{"compound": "orthorhombic Ca5Sn2As6 (calcium tin arsenide)", "space_group": "Pbam", "method": "r2SCAN+rVV10", "average volume per atom [Å³ per atom]": 25.4}
{"compound": "AgZnInSe3", "space_group": "C2221", "system": "(011) surface", "method": "DFT (r2SCAN)", "specific surface energy [J/m²]": 0.36}
{"compound": "tetragonal MgHg4Te5 (magnesium mercury telluride)", "space_group": "I-4m2", "system": "(101) slab", "method": "r2SCAN+rVV10", "specific surface energy [J/m²]": 0.34}
{"compound": "orthorhombic ZrBi intermetallic", "space_group": "Cmcm", "system": "(010) slab", "method": "r2SCAN+rVV10", "work function [eV]": 4.39}
{"compound": "HoCd3Pb", "space_group": "Cmmm", "system": "(151) surface", "method": "DFT (r2SCAN)", "work function [eV]": 3.84}
{"compound": "cubic LaPtBr (lanthanum platinum bromide)", "space_group": "P2_13", "method": "DFT (r2SCAN)", "net magnetization [μ_B/atom]": 0.00}
{"compound": "Ca3N2", "space_group": "R-3c", "method": "r2SCAN with the gap of HSE06, with independent particles", "k (film, λ = 532 nm)": 0.21, "film n at 532 nm": 2.73}
{"compound": "hexagonal LaPd5 intermetallic", "space_group": "P6/mmm", "system": "(10-11) slab", "method": "DFT (r2SCAN)", "specific surface energy [J/m²]": 1.51}
{"compound": "MnAl2O4 spinel", "space_group": "Fd-3m", "observed": "shear modulus = 88.7 GPa (single crystal, Brillouin scattering)", "method": "DFT (r2SCAN)", "shear elastic modulus [GPa]": 83, "E-modulus [GPa]": 218}
{"compound": "orthorhombic Ni4SiB", "space_group": "Pnma", "method": "DFT (r2SCAN)", "ωp,mid/ωp,max (principal values)": 0.64, "solar absorptivity of a planar surface [%]": 45, "luminous transmittance in daylight (10 nm film) [%]": 26, "localized surface plasmon resonance quality factor −ε1/ε2 at 633 nm": 0.00, "reflectance R at λ = 633 nm [%]": 51, "polarization contrast in reflectance at 633 nm [points]": 5}
{"compound": "orthorhombic Na2AuAs (sodium gold arsenide)", "space_group": "Cmcm", "method": "DFT (r2SCAN)", "bulk modulus B0 [GPa]": 34}
{"compound": "hexagonal Fe3AlSi2 (iron aluminum silicide)", "space_group": "P6/mmm", "system": "(0001) slab", "method": "DFT (r2SCAN)", "specific surface energy [J/m²]": 2.15}
{"compound": "trigonal GaSiO3", "space_group": "P-31m", "method": "DFT (r2SCAN)", "remark": "the crystal is unstable", "exothermicity of the reaction with ice [eV per molecule]": 0.51}
{"compound": "orthorhombic Lu2WO6 (lutetium tungsten oxide)", "space_group": "P2_12_12_1", "system": "temperature: 300", "method": "hybrid DFT (HSE06)", "κph at 300 K along the most thermally conductive direction, from the BTE at the HSE06 level [W m⁻¹ K⁻¹]": 2.92, "Tr(κL)/3 of the isotope-pure crystal at 300 K from the phonon Boltzmann equation with HSE06 [W m⁻¹ K⁻¹]": 2.82, "4ph share of the total scattering rate of heat-carrying phonons at 300 K (HSE06 phonon BTE) [%]": 4.5, "HSE06 BTE mean free path Λ50 at 50% thermal conductivity accumulation at 300 K [nm]": 42.4, "HSE06 lattice thermal conductivity in the a direction at 300 K from the phonon BTE [W m⁻¹ K⁻¹]": 2.92, "lattice thermal conductivity along the b axis at 300 K from the Boltzmann transport equation with HSE06 [W m⁻¹ K⁻¹]": 2.64}
{"compound": "K2MnV4O12", "space_group": "P21/c", "method": "r2SCAN+U", "shear elastic modulus [GPa]": 20, "E-modulus [GPa]": 49}
{"compound": "cubic In8Sb7As", "space_group": "F-43m", "method": "DFT (r2SCAN)", "D_calc [g/cm^3]": 5.57, "energy relative to the most stable decomposition products [meV atom⁻¹]": 11, "cohesive energy [eV atom⁻¹]": 2.75, "electronic density of states at the Fermi level N(EF) [per eV per atom]": 0.00}